With PBE, we obtain for alpha-NaCoO₂ (at 5 GPa) an average volume per atom of 9.4 Å^3/atom.

With GFN1-xTB (tight binding), we obtain for zincblende AlP (-1.5% biaxial strain in the (001) plane) an average volume per atom of 21.2 Å^3/atom.

With r2SCAN, we obtain for TiMo in Pm3̄m, #221 an average volume per atom of 15.7 Å^3/atom.

Calculations on villiaumite (NaF) with PBEsol yield an average volume per atom of 12.4 Å^3/atom. In experiments on it, the volume is 12.44 Å³/atom (303 K, diffraction).